[revPBE+D3] cubic Li2Pt3B in P4332: ΔE_f = -0.6 eV atom⁻¹
[HSE06+D3] monoclinic LaNbO4: ΔE_f = -3.3 eV atom⁻¹
[BLYP] trigonal Mg3Bi2: volume = 30 Å³ per atom
[revPBE+D3] beta-NaFeO2-type LiInS2: volume = 22 Å³ per atom; vs expt.: volume 22.43 Å³/atom (diffraction)
[revPBE] hexagonal Ti5Ge3 in P63/mcm: ΔE_f = -0.7 eV atom⁻¹; vs expt.: formation enthalpy -558.4 kJ/mol (powder, 298 K, Knudsen effusion mass spectrometry)
[PBE] scheelite-type SrWO4: highest phonon frequency as q → 0 including the nonanalytic term = 899 cm^-1
[r²SCAN+U] BiMn2O5 in Pbam: incompressibility = 145 GPa; vs expt.: bulk modulus 138 GPa (synchrotron powder XRD in diamond anvil cell)
[revPBE+D3] C15 LuFe2: local spin moment on Lu = 0.25 μB, local spin moment on Fe = 1.76 μB; vs expt.: ordered moment 1.7 μB (for Fe, by neutron diffraction)
[revTPSS] perovskite KCoF3 in Pm-3m: theoretical energy gap = 0.7 eV
[revTPSS] hexagonal CeCo3B2 in P6/mmm: local spin moment on Ce = 0.00 μB, local spin moment on Co = 0.00 μB
[r²SCAN] chalcopyrite ZnGeAs2 in I-42d: isotropic modulus of rigidity = 44.0 GPa, tensile modulus (isotropic) = 109 GPa, isotropic transverse contraction ratio = 0.240, single-crystal elastic constant C11 = 110 GPa, single-crystal elastic constant C12 = 49.1 GPa, single-crystal elastic constant C13 = 50.0 GPa
[B3LYP] B1 NaCl: low-frequency dielectric constant = 7; vs expt.: static permittivity 5.9